Calculated properties

Compound & Symmetry & Case & Functional & Remark & Result & measured \\
\hline
layered hexagonal aluminum nitride & - & ε_[0001] = -1.2%, uniaxial & GW (G0W0@PBE) & - & calculated smallest direct gap 4.851 eV & AlN (F-43m): smallest direct gap = 5.93 eV (film, spectroscopic ellipsometry) \\
Ti2HfCN2 & I4/mmm & ε_[001] = -4.5%, uniaxial & GGA-PBEsol & - & volume 10 Å³/atom & - \\
In2GaAl3N6 & P3m1 & - & PET-OMAD-S+D3(BJ) (machine-learned potential) & - & shear modulus (Hill average) 153.4 GPa; Young's modulus (Hill average) 376.9 GPa; elastic constant C11 453.8 GPa; elastic constant C12 143.4 GPa; elastic constant C13 87.44 GPa; elastic constant C33 540.4 GPa & - \\
KLiBr3 & R-3c & - & GGA-PBE & - & lattice constant a 7.893 Å; lattice constant c 16.11 Å; density 3.275 g/cm³; mean distance to the nearest neighbour 2.844 Å & - \\
CaMnSb2 & I4/mmm & - & GGA-PBE & not the ground state & density of states within about 0.2 eV of the Fermi level 0.631 states/eV per atom; spin polarisation near the Fermi level -4.09 %; largest spin moment on one atom 3.419 μB & - \\
Zr2TiSiO8 & I-4 & - & rigid-ion Morse (force field) & without LO-TO splitting & highest zone-center phonon frequency 886 cm-1 & - \\
Li2VSe2 & P-4m2 & - & MACE-MPA-0 (machine-learned potential) & - & shear modulus (Hill average) 12.75 GPa; Young's modulus (Hill average) 33.13 GPa; elastic constant C11 46.16 GPa; elastic constant C12 17.30 GPa; elastic constant C13 19.02 GPa; elastic constant C33 44.95 GPa & - \\
ordered In0.5Ga0.5S & P-6m2 & (0001) biaxial strain, ε = +4.5% & LDA & without LO-TO splitting & highest zone-center phonon frequency 316 cm-1 & - \\
W2SeTe3 & P3m1 & - & rev-vdW-DF2 & - & volume 24 Å³/atom & - \\
HfTi2NbSi8 & Amm2 & - & GGA-PBEsol & - & formation energy -0.6 eV/atom & - \\
BaCaSn2O6 & P4/mmm & in the BaPbSn2O6 lattice & HSE06@PBE & - & calculated band gap 2.3 eV & - \\
ZrNCl & - & sheet, -1.5% uniaxial strain in its plane, at right angles to a shortest lattice vector & PBE0@PBE & - & calculated smallest direct gap 4.128 eV & - \\
TaNbC2 & Imm2 & on the lattice of TaNbN2 & MS2 & - & density of states within about 0.2 eV of the Fermi level 0.740 states/eV per atom; mean Fermi velocity 3.577 10⁵ m/s & - \\
PdAuSn6Bi2 & P2 & - & GGA-PBEsol & - & shortest distance from Pd to its first shell of neighbours 2.760 Å; longest distance from Pd to its first shell of neighbours 2.876 Å & - \\
manganese(II) iodide (MnI2) & - & 2D sheet & HSE & - & ionization energy 6.8 eV & - \\
CuPt-ordered In0.5Al0.5P & R3m & ε_[11-20] = +1.5%, uniaxial & HSE06@PBE & - & calculated band gap 2.0 eV & In0.5Al0.5P (alloy, F-43m): smallest direct gap = 2.61 eV (film, 6e+17 carriers per cm³, p-type cladding layer in laser structure, photoreflectance) \\
CuNi2AgAl4 & P4/mmm & - & PET-OMat-S (machine-learned potential) & - & formation energy -0.3 eV/atom & - \\
Ti6GaSb & P-6m2 & - & LDA & doubtful: it includes the strain energy of another functional's geometry & formation energy -0.4 eV/atom & - \\
Bi3Sb3SeS2Te6 & - & 2D sheet, biaxial strain ε_∥ = +0.8% & GGA-PBEsol & - & energy relative to the unstrained cell 0.776 meV/atom; mean in-plane stress, positive in tension 0.621 N/m & - \\
CuBiS2 & P4/mmm & - & GGA-PBE & - & density of states within about 0.2 eV of the Fermi level 0.340 states/eV per atom; mean Fermi velocity 3.190 10⁵ m/s & - \\
Sr3GaPO7 & P63mc & in the Ba3GaPO7 lattice & r²SCAN & doubtful & hole mass (harmonic mean over directions) 2.806 m_e & - \\
high quartz (silica) & - & (10-10) biaxial strain, ε = +1.5% & MACE-MPA-0 (machine-learned potential) & - & lowest optical phonon at the zone centre (negative if imaginary) 16.09 cm⁻¹ & - \\
Cs2Pb2Cl3I3 & P-4m2 & - & PBE+D3(BJ) & - & volume 44 Å³/atom & - \\
PdNi3Ge2Si2 & Pm & - & GGA-PBE & - & density of states within about 0.2 eV of the Fermi level 0.301 states/eV per atom & - \\